We ran PBEsol on tetragonal Li₂MgGeTe₄ (I4̄) ((001) in-plane biaxial strain of +2%, no out-of-plane cell relaxation) and found that its low-frequency dielectric constant is 9.5. When tetragonal VRu₂Zn (P4/mmm) (at 8 gigapascals) is calculated with vdW-DF3-opt2, the volume per atom is 12.9 A^3/atom. We ran r2SCAN on monoclinic Lu₂Ge₂O₇ (C2/m) and found that its calculated band gap is 4.43 eV. When monoclinic Zn₃Si₂GeP₆ (C2) is calculated with LDA, the volume per atom is 18.6 A^3/atom. When cubic Mg₂GeSe₄ (Fd3̄m) (at 3 gigapascals) is calculated with PBEsol (remark: without LO-TO splitting), the highest Γ-point phonon frequency is 329 1/cm. We ran r2SCAN on Y4Te3S4 (C2/m) (+1.2% shear strain between [100] and [010]) and found that its minimum optical phonon frequency ω_min at the Γ point (imaginary modes negative) is 14.22 1/cm, its one-third of the trace of the high-frequency dielectric tensor is 7.440 and its long-wavelength refractive index n∞ averaged over polarisation directions is 2.728. We ran HSE12s on trigonal B₄P₃Sb (P3m1) (uniaxially strained by -0.5% along [11̄00]) and found that its calculated band gap is 0.42 eV. We ran PET-OMat-S (machine-learned potential) on monoclinic CaNi₃ZnAl (P2/m) (uniaxially strained by -1% along [100]) and found that its strain energy per atom is 0.609 meV atom⁻¹ and its uniaxial stress (tension positive) is -1.302 GPa. Experiment gives GaF3 (R-3c) a volume of 11.77 Å³/atom (293 K, diffraction). We ran PBEsol on α-GaF₃ and found that its volume per atom is 11.8 A^3/atom. In the lab, SrH4O2Cl2 (C2/c) shows a volume of 13.23 Å³/atom (2 K, diffraction). When monoclinic SrH₄O₂Cl₂ (C2/m) is calculated with MS0, the volume per atom is 17.5 A^3/atom. When trigonal Si₃Ge₂Sn (P3m1) is calculated with GFN1-xTB (tight binding), the K0 is 72 GPa. When hexagonal YTlSe₂ (P6₃/mmc) is calculated with TASK, the mh* (harmonic average over directions) is 0.325 m₀. We ran PBEsol on Ge4SSe2Te (R3m) (remark: doubtful: it relaxed to a cell whose proportions differ from the given one's by over 8%) and found that its mh* (harmonic average over directions) is 0.160 m₀. We ran HSE06 on monoclinic InBiTe₂ (C2/m) and found that its formation enthalpy is -0.23 eV atom⁻¹. We ran HSE06 on tetragonal Mg₂ScPd₃ (P4/mmm) (uniaxially strained by +1.5% along [110]) and found that its calculated band gap is 0.00 eV. We ran r2SCAN on K2ScRuO6 (Fm-3m) and found that its volume per atom is 12.6 A^3/atom. When CsAgPo (P4/nmm) (+1% biaxial strain in the (001) plane) is calculated with LDA, the volume per atom is 35.8 A^3/atom. When tetragonal SrAlSi (P4/nmm) (using the CaAlSi cell parameters) is calculated with HSE06, the near-Fermi-level density of states (DOS, window half-width ≈ 0.2 eV) is 0.608 states/eV per atom. Measurements on unstrained YSi2 (P6/mmm) find a volume of 17.71 Å³/atom (diffraction). When ThSi2-type YSi₂ (I4₁/amd) (+1.5% (110) biaxial strain) is calculated with r2SCAN, the volume per atom is 19.6 A^3/atom. We ran r2SCAN on monoclinic SnSi₅N₈ (Pm) and found that its one-third of the trace of the high-frequency dielectric tensor is 4.290 and its long-wavelength refractive index n∞ averaged over polarisation directions is 2.071. When Co2AgSn4 (R-3m) is calculated with HSE06 (remark: without LO-TO splitting), the highest Γ-point phonon frequency is 218 1/cm. We ran TASK on tetragonal Cs₂SnCl₃I (I4mm) and found that its mh* (harmonic average over directions) is 0.284 m₀. Measurements on unstrained ZrC (Fm-3m) find a zone-centre TO phonon of 13 THz, or 434 cm⁻¹ (zone-centre optical mode, TO and LO not distinguished). When rock-salt ZrC (Fm-3m) (+3% biaxial strain in the (110) plane, other dimensions held) is calculated with PBEsol (remark: without LO-TO splitting), the highest Γ-point phonon frequency is 411 1/cm. When hexagonal Y₄C₂SbAs (P6̄m2) is calculated with PET-OMat-S (machine-learned potential), the formation enthalpy is -0.73 eV atom⁻¹. We ran r2SCAN on BeAg2Br4 (I-42m) and found that its electron effective mass m* is 0.32 m₀. When trigonal Mo₂Sn₂PtS₁₀ (P3̄m1) is calculated with r²SCAN+rVV10, the magnetization M is 0.02 μB per atom. We ran PBEsol on tetragonal Ba₂Sc₂P₂O (I4/mmm) and found that its lattice parameter a is 4.199 Å, its c is 20.92 Å, its calculated density is 3.985 g/cc and its mean distance to the closest neighbouring atom is 2.582 Å. We ran AM05 on alpha-CdIn₂Se₄ (remark: doubtful) and found that its one-third of the trace of the high-frequency dielectric tensor is 7.540 and its long-wavelength refractive index n∞ averaged over polarisation directions is 2.746. When CaRh2GaSi (I4mm) is calculated with OFR2, the near-Fermi-level density of states (DOS, window half-width ≈ 0.2 eV) is 0.412 states/eV per atom. We ran PBEsol on tetragonal Zr₂As (I4/mmm) (at 4 gigapascals) (remark: without LO-TO splitting) and found that its highest Γ-point phonon frequency is 285 1/cm. We ran PBEsol on CrIr5 (Cmmm) and found that its near-Fermi-level density of states (DOS, window half-width ≈ 0.2 eV) is 0.783 states/eV per atom, its spin polarisation of the electronic states near the Fermi level is 18.02 % and its maximum spin magnetic moment on a single atom is 1.135 μ_B. We ran HSE06+D3(BJ) on monoclinic HfZrS₄ (C2/m) (uniaxially strained by -4.5% along [010]) and found that its calculated smallest valence-to-conduction band gap at the same k-point is 1.319 eV.